{"compound": "CdAsO2Cl", "space_group": "P2_1/m, no. 11", "method": "r²SCAN+rVV10", "density-of-states mass of the electrons [mₑ]": 0.83, "density-of-states mass of the holes [mₑ]": 2.76, "electrons' least distance to the next band, among the states near their edge [eV]": 1.14, "electron mass in the lightest direction [mₑ]": 0.50, "electron mass in the heaviest direction [mₑ]": 1.37, "distance from the electrons' edge to the other spin's [eV]": 0.00}
{"compound": "GaSiTe", "space_group": "P-3m1, no. 164", "method": "r2SCAN", "density [g/cm³]": 4.23, "energy above competing phases [meV/atom]": 34, "cohesive energy [eV/atom]": 3.52}
{"compound": "orthorhombic U (001) surface", "method": "RPBE", "remark": "on (001), with the saddle 0.94 eV below the gas", "barrier to splitting gaseous N2 in RPBE [eV]": 0.00}
{"compound": "AgLaOSe", "space_group": "P4/nmm, no. 129", "method": "r²SCAN+rVV10", "computed band gap [eV]": 1.68}
{"compound": "L21 InPd2Sc (110) surface", "method": "r2SCAN", "surface energy [J/m2]": 1.26}
{"compound": "MgZn7Te8O32", "space_group": "C2", "method": "r²SCANh", "net magnetic moment [μB/atom]": 0.00}
{"compound": "TiZnGa2", "space_group": "P4/mmm", "method": "r2SCAN", "shear modulus [GPa]": 77, "Young's modulus [GPa]": 190}
{"compound": "In8AgAs7S32", "space_group": "P1, no. 1", "method": "r²SCAN+rVV10", "formation energy [eV/atom]": -0.23}
{"compound": "potassium thallium gadolinium iodide (K2TlGdI6)", "space_group": "P2_1/c, no. 14", "method": "an estimate of Ce³⁺'s light (PBEsol ΔSCF and a learned potential's force constants)", "estimated Stokes shift of Ce³⁺ [eV]": 0.15, "estimated width of each of Ce³⁺'s two emission bands at 300 K [meV]": 146}
{"compound": "scandium nickel arsenide (ScNi3As2)", "space_group": "C2/m, no. 12", "system": "C_i defect", "method": "r2SCAN", "binding energy of one added C atom [eV]": -1.88, "volume that one added C atom takes up [Å³]": 9.9, "change of the cell's net moment with one C atom added [μB]": 0.45}
{"compound": "calcium zinc aluminum oxide (Ca3ZnAl4O10)", "space_group": "Pca2_1, no. 29", "method": "r2SCAN", "net magnetic moment [μB/atom]": 0.00}
{"compound": "Rh2NbIn", "space_group": "I4/mmm", "system": "(213) surface", "method": "r²SCAN+rVV10", "work function [eV]": 4.12}
{"compound": "calcium iron nitride (Ca2FeN2)", "space_group": "C2/m, no. 12", "method": "r2SCAN", "bulk modulus [GPa]": 80}
{"compound": "niobium tungsten boride (NbWB)", "space_group": "Cmcm, no. 63", "method": "r2SCAN", "computed band gap [eV]": 0.00}
{"compound": "CaTe2O5", "space_group": "P21/c", "method": "r2SCAN", "depth of the self-trapped hole's level [eV]": 1.91, "hole self-trapping energy [eV]": 0.779}
{"compound": "Ho5SbTe5", "space_group": "C2/m", "method": "r²SCAN+rVV10", "formation energy [eV/atom]": -1.60}
{"compound": "NiAs-type CoAs", "method": "r2SCAN", "shear modulus [GPa]": 85, "Young's modulus [GPa]": 214}
{"compound": "manganese tin oxide (MnSn2O6)", "space_group": "P4_2/mnm, no. 136", "method": "r²SCAN+U", "capacity on filling it with Li [mAh/g]": 68}
{"compound": "HoScRh8B8", "space_group": "P-4m2", "method": "r2SCAN", "formation energy [eV/atom]": -0.62}
{"compound": "Mg2TiO4", "space_group": "P4322", "method": "HSE06", "computed band gap [eV]": 5.23}
{"compound": "Mg2V3O8", "space_group": "P63mc", "method": "harmonic phonons (r²SCAN+U, with PBEsol+U's Born charges)", "lowest optical phonon at Γ (negative if imaginary) by r2SCAN+U [cm⁻¹]": -536, "highest phonon at Γ without the LO shift by r2SCAN+U [cm⁻¹]": 748, "lowest phonon among the waves that double the cell (negative if imaginary) by r2SCAN+U [cm⁻¹]": -534, "most imaginary phonon (negative, or 0 if there is none) by r2SCAN+U [cm⁻¹]": -536, "top of the phonon spectrum by r2SCAN+U [cm⁻¹]": 752}
{"compound": "strontium bismuth vanadium oxide (SrBiVO5)", "space_group": "P-1, no. 2", "method": "PBEsol", "net magnetic moment [μB/atom]": 0.00}
{"compound": "Mg2RhAg intermetallic", "space_group": "P4/mmm, no. 123", "system": "(103) slab", "method": "r2SCAN", "work function [eV]": 3.85}
{"compound": "Li6Ba2Mg intermetallic", "space_group": "C2/m, no. 12", "system": "(310) slab", "method": "r²SCAN+rVV10", "surface energy [J/m2]": 0.49}
{"compound": "Tm3Ru2Ga9 intermetallic", "space_group": "Immm, no. 71", "system": "V_Tm[0] defect", "method": "r2SCAN", "remark": "4f moments left out", "change of the net moment by a vacancy [μB]": 0.00}
{"compound": "W2GaC", "space_group": "P63/mmc", "method": "r2SCAN", "bulk modulus [GPa]": 226}
{"compound": "Si2Se", "space_group": "Cmcm, no. 63", "system": "Zn_i defect", "method": "the study of a defect (r²SCAN+rVV10, against HSE06's band edges)", "defect's formation energy in mid-gap, under the growth that favours it [eV]": 2.12, "interstitial's formation energy in mid-gap, from its element [eV]": 1.22}
{"compound": "sodium dysprosium selenide (NaDySe2)", "space_group": "R-3m, no. 166", "method": "r²SCAN+rVV10", "bulk modulus [GPa]": 45}
{"compound": "Fe2SmSiC", "space_group": "Cmcm, no. 63", "method": "r2SCAN", "bulk modulus [GPa]": 137}
{"compound": "iron gallium silicide (Fe3Ga3Si2)", "space_group": "P-1, no. 2", "method": "r2SCAN", "bulk modulus [GPa]": 132}
{"compound": "TaTeCl9", "space_group": "C2/c, no. 15", "system": "vanadium dopant on a Te site", "method": "the study of a defect (r²SCAN+rVV10, against HSE06's band edges)", "defect's formation energy in mid-gap, under the growth that favours it [eV]": 0.92}
{"compound": "Ta5Mo4Fe intermetallic", "space_group": "R-3m, no. 166", "system": "(0001) slab", "method": "r2SCAN", "surface energy [J/m2]": 3.21}